Computed values

Compound & Symmetry & Case & Functional & Remark & Result & measured \\
\hline
wurtzite zinc selenide & - & - & GW (G0W0@PBEsol) & - & computed E$_g$^dir 2.359 eV & band gap = 2.8 eV (wurtzite) \\
hexagonal Laves phase NbFe$_2$ & - & shear strain of +1.5% between the [0001] and [1$\bar{1}$00] directions & PBEsol & - & computed E$_{gap}$ 0.00 eV & - \\
Pb$_2$ZrHfO$_6$ & R3m & - & PBE & doubtful & directionally averaged hole effective mass (harmonic mean) 0.930 m_e & - \\
NbInS$_2$ & P$\bar{6}$m2 & - & MACE-MPA-0 (machine-learned potential) & without LO-TO splitting & maximum zone-center phonon frequency (no LO-TO splitting) 381 cm⁻¹ & - \\
cubic niobium carbide & - & - & revPBE & - & density of states N(E) averaged over approximately E$_F$ ± 0.2 eV 0.377 states/eV per atom; average v$_F$ 7.949 10⁵ m/s; Hill shear modulus 200.5 GPa; isotropic Young's modulus in the Voigt–Reuss–Hill (VRH) scheme 491.4 GPa; C11 650.4 GPa; C12 122.1 GPa & shear modulus = 167 GPa (average shear modulus), Young's modulus = 429 GPa (polycrystal, 300 K, nanoindentation), C11 = 620 GPa (rock salt, single crystal), C12 = 200 GPa (rock salt, single crystal) \\
HfMoS$_4$ & - & 2D sheet & PBE & - & E$_f$ -1.06 eV atom⁻¹ & - \\
Ga$_2$AlAs$_3$ & Imm2 & uniaxial [010] strain of -1.6% & PBEsol+D3(BJ) & - & atomic volume 22.0 Å3/atom & - \\
ScVBr$_6$ & P$\bar{3}$1m & - & r2SCAN+rVV10 & - & net magnetic moment μ 0.25 μB/atom & - \\
SrCu$_3$AuSb$_2$ & R3m & - & PBEsol & - & computed E$_{gap}$ 0.00 eV & - \\
Al$_2$SbP & R3m & - & MACE-MPA-0+D3(BJ) (machine-learned potential) & - & incompressibility 76 GPa & - \\
Cu6NiO4 & P21212 & - & PBE+U & - & net magnetic moment μ 0.18 μB/atom & - \\
PbSn & Pm$\bar{3}$m & - & rSCAN & doubtful: it includes the strain energy of another functional's geometry & total energy with respect to the P2/c structure 29.46 meV per atom & - \\
Sn2ZrTiO6 & P4mm & - & LDA & without LO-TO splitting & maximum zone-center phonon frequency (no LO-TO splitting) 830 cm⁻¹ & - \\
ZrNbN$_2$ & P4/mmm & (001) in-plane biaxial strain of -3% & PBEsol & - & lattice parameter a 3.057 Å; unit cell dimension c 4.508 Å; volumetric mass density 8.361 g/cc; mean NN distance 2.162 Å; d$_{min}$(Nb–first shell) 2.162 Å; longest center-to-vertex distance in the Nb coordination polyhedron 2.254 Å & - \\
Cd$_2$SeTe & R3m & (0001) in-plane biaxial strain of -2% & PBEsol & - & strain-induced change in total energy 6.530 meV per atom; mean in-plane normal stress in the tension-positive convention -1.587 GPa & - \\
SiC & P3m1 & - & LDA (VWN) & - & computed E$_{gap}$ 1.70 eV & SiC (phase not stated): band gap = 3.0 eV (indirect, at low temperature) \\